Computed values

We ran HISS+SOC on In5P2As2Sb (space group Cm) and found that its computed bandgap is 0.80 eV. When CdPdAu6 (space group I4/mmm) (at 2 GPa) is calculated with MS-B86bl, the computed bandgap is 0.00 eV. We ran r²SCAN0 on CaAg2SnTe4 (space group I-42m) and found that its computed bandgap is 2.16 eV. When NbSi2 (space group Cmcm) (-1.2% biaxial strain in the (001) plane) is calculated with hybrid DFT (HSE06), the computed bandgap is 0.00 eV. In experiments on unstrained NbSi2 (P6222), the band gap is 0 eV (a metal, no gap). When NaLi3Cl2I2 (space group C2) is calculated with hybrid DFT (HSE06), the computed bandgap is 5.15 eV. We ran hybrid DFT (HSE06) on ZrTa2PdZn2 (space group I4mm) and found that its computed bandgap is 0.00 eV. When W2AlSb3 (space group P-4m2) is calculated with hybrid DFT (HSE06), the computed bandgap is 0.00 eV. We ran HSE06+D3(BJ) on SbI3Br2Cl6 (space group P-1) and found that its computed bandgap is 2.18 eV. We ran DFT (PBEsol) on K3Ag3As2 (space group R-3m) and found that its computed bandgap is 1.03 eV. When WZrTi2N4 (space group Pmm2) is calculated with hybrid DFT (HSE06), the computed bandgap is 0.00 eV. We ran hybrid DFT (HSE06) on CsRb3K2As2 (space group P3m1) (-2% uniaxial strain along [0001]) and found that its computed bandgap is 0.56 eV. We ran r²SCAN+D3(BJ) on Ba2Sb2S5 (space group P2_1/c) and found that its computed bandgap is 1.66 eV.